{"formula": "cubic VRuSi", "sg": "F4̄3m", "xc": "PET-OMAD-S (machine-learned potential)", "longitudinal speed of sound in a polycrystal [km/s]": 6.187, "transverse speed of sound in a polycrystal [km/s]": 2.420, "elastic Debye temperature [K]": 330.9}
{"formula": "A15 trimolybdenum silicide", "sg": "Pm3̄n", "xc": "DFT-PBEsol", "longitudinal speed of sound in a polycrystal [km/s]": 7.065, "transverse speed of sound in a polycrystal [km/s]": 3.911, "elastic Debye temperature [K]": 533.2, "lab value": "Debye temperature = 450 K"}
{"formula": "WV2", "sg": "Fd-3m", "case": "on the lattice of TaV2", "xc": "PET-MAD-S 1.6 (machine-learned potential)", "longitudinal speed of sound in a polycrystal [km/s]": 4.909, "transverse speed of sound in a polycrystal [km/s]": 2.411, "elastic Debye temperature [K]": 327.4}
{"formula": "Heusler HfNi₂Ga", "xc": "PET-OMAD-S (machine-learned potential)", "longitudinal speed of sound in a polycrystal [km/s]": 4.326, "transverse speed of sound in a polycrystal [km/s]": 1.791, "elastic Debye temperature [K]": 253.1}
{"formula": "α-tantalum metal", "case": "at 4 GPa", "xc": "PET-OMAD-S (machine-learned potential)", "longitudinal speed of sound in a polycrystal [km/s]": 3.623, "transverse speed of sound in a polycrystal [km/s]": 1.264, "elastic Debye temperature [K]": 165.5, "lab value": "Ta (Im-3m) at ambient pressure: longitudinal speed of sound = 4.16 km/s (300 K, Hill average of single-crystal elastic constants), transverse speed of sound = 2.09 km/s (polycrystal), Debye temperature = 246 K (compiled low-temperature limit)"}
{"formula": "TiWIrAl", "sg": "F-43m", "xc": "PET-MAD-S 1.6 (machine-learned potential)", "longitudinal speed of sound in a polycrystal [km/s]": 4.710, "transverse speed of sound in a polycrystal [km/s]": 2.041, "elastic Debye temperature [K]": 279.1}
{"formula": "Au2Pb", "sg": "Fd-3m", "xc": "DFT-PBEsol", "longitudinal speed of sound in a polycrystal [km/s]": 2.930, "transverse speed of sound in a polycrystal [km/s]": 1.205, "elastic Debye temperature [K]": 147.2, "lab value": "Au2Pb (low-temperature primitive orthorhombic, Pbcn): Debye temperature = 133 K (calorimetric, low-temperature heat capacity)"}
{"formula": "rock salt lithium chloride", "case": "at 5 GPa", "xc": "PET-OMAD-S (machine-learned potential)", "longitudinal speed of sound in a polycrystal [km/s]": 6.458, "transverse speed of sound in a polycrystal [km/s]": 3.682, "elastic Debye temperature [K]": 499.5, "lab value": "LiCl (Fm-3m) at ambient pressure: Debye temperature = 422 K (calorimetric, low-temperature limit); LiCl (rock salt, Fm-3m) at ambient pressure: longitudinal speed of sound = 5.17 km/s (300 K, Hill average of measured single-crystal constants, ultrasonic pulse), transverse speed of sound = 3.046 km/s (295 K, Hill average of measured single-crystal constants, ultrasonic pulse)"}
{"formula": "antiperovskite Sc₃InN", "xc": "PET-OMAD-S (machine-learned potential)", "longitudinal speed of sound in a polycrystal [km/s]": 6.508, "transverse speed of sound in a polycrystal [km/s]": 3.980, "elastic Debye temperature [K]": 506.8}
{"formula": "cubic WGe₂Ru", "sg": "Fm3̄m", "xc": "PET-OMAD-S (machine-learned potential)", "longitudinal speed of sound in a polycrystal [km/s]": 4.863, "transverse speed of sound in a polycrystal [km/s]": 2.145, "elastic Debye temperature [K]": 296.9}
{"formula": "zinc-blende InP", "sg": "F-43m", "case": "-2% biaxial strain in the (110) plane", "xc": "DFT-PBEsol", "longitudinal speed of sound in a polycrystal [km/s]": 4.887, "transverse speed of sound in a polycrystal [km/s]": 2.552, "elastic Debye temperature [K]": 291.5, "lab value": "unstrained InP (F-43m): transverse speed of sound = 3.08 km/s; unstrained InP (zincblende, F-43m): longitudinal speed of sound = 5.13 km/s (300 K), Debye temperature = 321 K (300 K)"}
{"formula": "aluminum antimonide", "case": "at 2 GPa", "xc": "PET-OMAD-S (machine-learned potential)", "longitudinal speed of sound in a polycrystal [km/s]": 4.786, "transverse speed of sound in a polycrystal [km/s]": 2.610, "elastic Debye temperature [K]": 285.1, "lab value": "AlSb (F-43m) at ambient pressure: longitudinal speed of sound = 4.91 km/s, transverse speed of sound = 2.84 km/s, Debye temperature = 292 K"}
{"formula": "lonsdaleite silicon", "xc": "DFT-PBEsol", "longitudinal speed of sound in a polycrystal [km/s]": 8.641, "transverse speed of sound in a polycrystal [km/s]": 5.076, "elastic Debye temperature [K]": 616.9, "lab value": "Si (Fd-3m): longitudinal speed of sound = 9.2 km/s, transverse speed of sound = 5.84 km/s (approximate), Debye temperature = 625 K (approximate value)"}
{"formula": "cubic magnesium germanide", "xc": "PET-OMAD-S (machine-learned potential)", "longitudinal speed of sound in a polycrystal [km/s]": 5.525, "transverse speed of sound in a polycrystal [km/s]": 3.357, "elastic Debye temperature [K]": 397.6, "lab value": "Debye temperature = 492 K (from elastic constants measured by sound velocities at 80-300 K)"}
{"formula": "PdSb2", "sg": "Pa-3", "xc": "PET-OMAD-S (machine-learned potential)", "longitudinal speed of sound in a polycrystal [km/s]": 4.041, "transverse speed of sound in a polycrystal [km/s]": 1.993, "elastic Debye temperature [K]": 235.9}
{"formula": "coloradoite (mercuric telluride)", "xc": "DFT-PBEsol", "longitudinal speed of sound in a polycrystal [km/s]": 2.781, "transverse speed of sound in a polycrystal [km/s]": 1.346, "elastic Debye temperature [K]": 138.2, "lab value": "longitudinal speed of sound = 2.76 km/s (298 K), Debye temperature = 141 K (from elastic constants, from ultrasonic elastic constants)"}
{"formula": "zinc blende ZnS", "xc": "PET-OMAD-S (machine-learned potential)", "longitudinal speed of sound in a polycrystal [km/s]": 5.341, "transverse speed of sound in a polycrystal [km/s]": 2.811, "elastic Debye temperature [K]": 349.3, "lab value": "longitudinal speed of sound = 5.36 km/s (sphalerite), transverse speed of sound = 2.78 km/s (from the shear modulus and density), Debye temperature = 340 K (β (cubic), single crystal)"}
{"formula": "rhombohedral B₂AsSb", "sg": "R3m", "case": "-0.75% uniaxial strain along [0001]", "xc": "DFT-PBEsol", "longitudinal speed of sound in a polycrystal [km/s]": 6.664, "transverse speed of sound in a polycrystal [km/s]": 4.195, "elastic Debye temperature [K]": 549.9}
{"formula": "luzonite-type InGa₃P₄", "xc": "DFT-PBEsol", "longitudinal speed of sound in a polycrystal [km/s]": 5.685, "transverse speed of sound in a polycrystal [km/s]": 3.249, "elastic Debye temperature [K]": 387.6}
{"formula": "cubic metallic lead", "sg": "Fm3̄m", "xc": "DFT-PBE", "longitudinal speed of sound in a polycrystal [km/s]": 2.223, "transverse speed of sound in a polycrystal [km/s]": 0.977, "elastic Debye temperature [K]": 103.5, "lab value": "longitudinal speed of sound = 1960 m/s (bulk material), transverse speed of sound = 0.7 km/s (isotropic), Debye temperature = 85 K (calorimetric, fit at T near theta/2)"}
{"formula": "β-CoGa", "case": "on the lattice of CoAl", "xc": "MACE-MPA-0 (machine-learned potential)", "longitudinal speed of sound in a polycrystal [km/s]": 6.015, "transverse speed of sound in a polycrystal [km/s]": 3.112, "elastic Debye temperature [K]": 458.4}
{"formula": "LuTl3", "sg": "Pm-3m", "xc": "DFT-PBEsol", "longitudinal speed of sound in a polycrystal [km/s]": 2.456, "transverse speed of sound in a polycrystal [km/s]": 1.133, "elastic Debye temperature [K]": 129.9}
{"formula": "tetragonal LiNiH₂", "sg": "P4/mmm", "xc": "DFT-PBE", "longitudinal speed of sound in a polycrystal [km/s]": 6.673, "transverse speed of sound in a polycrystal [km/s]": 3.856, "elastic Debye temperature [K]": 684.7}
{"formula": "rock salt strontium sulphide", "sg": "Fm3̄m", "xc": "PET-OMAD-S (machine-learned potential)", "longitudinal speed of sound in a polycrystal [km/s]": 5.023, "transverse speed of sound in a polycrystal [km/s]": 2.934, "elastic Debye temperature [K]": 324.5}
{"formula": "monoclinic YScTa₂O₈", "sg": "P2", "xc": "DFT (LDA)", "longitudinal speed of sound in a polycrystal [km/s]": 4.439, "transverse speed of sound in a polycrystal [km/s]": 2.495, "elastic Debye temperature [K]": 366.7}
{"formula": "zinc-blende GaP", "sg": "F-43m", "case": "-2% biaxial strain in the (111) plane", "xc": "DFT-PBEsol", "longitudinal speed of sound in a polycrystal [km/s]": 6.277, "transverse speed of sound in a polycrystal [km/s]": 3.549, "elastic Debye temperature [K]": 436.8, "lab value": "unstrained GaP (F-43m): longitudinal speed of sound = 6.32 km/s (298 K), transverse speed of sound = 3.75 km/s; unstrained GaP (cubic, F-43m): Debye temperature = 445 K (300 K)"}
{"formula": "PdAsS", "sg": "P213", "xc": "PET-OMAD-S (machine-learned potential)", "longitudinal speed of sound in a polycrystal [km/s]": 4.936, "transverse speed of sound in a polycrystal [km/s]": 2.480, "elastic Debye temperature [K]": 319.6}
{"formula": "cubic BeHg₃S₄", "sg": "P4̄3m", "xc": "DFT-PBEsol", "longitudinal speed of sound in a polycrystal [km/s]": 3.763, "transverse speed of sound in a polycrystal [km/s]": 1.816, "elastic Debye temperature [K]": 216.8}
{"formula": "NbWSi4", "sg": "Cmmm", "xc": "DFT-PBEsol", "longitudinal speed of sound in a polycrystal [km/s]": 7.446, "transverse speed of sound in a polycrystal [km/s]": 4.642, "elastic Debye temperature [K]": 633.7}
{"formula": "aluminum arsenide", "case": "-1% uniaxial strain along [111]", "xc": "DFT-PBEsol", "longitudinal speed of sound in a polycrystal [km/s]": 5.839, "transverse speed of sound in a polycrystal [km/s]": 3.272, "elastic Debye temperature [K]": 382.9, "lab value": "unstrained AlAs (F-43m): longitudinal speed of sound = 5.7 km/s (approximate, derived from GaAs/AlAs superlattice line frequencies with elastic model, along growth axis, Raman folded acoustic phonons); unstrained AlAs (sphalerite, F-43m): Debye temperature = 417 K"}
{"formula": "half-Heusler VCoSn", "sg": "F-43m", "xc": "PET-OMat-S (machine-learned potential)", "longitudinal speed of sound in a polycrystal [km/s]": 5.060, "transverse speed of sound in a polycrystal [km/s]": 2.422, "elastic Debye temperature [K]": 319.9}
{"formula": "tetragonal Ca₂SeS", "sg": "P4/mmm", "xc": "DFT (LDA)", "longitudinal speed of sound in a polycrystal [km/s]": 5.816, "transverse speed of sound in a polycrystal [km/s]": 3.452, "elastic Debye temperature [K]": 400.6}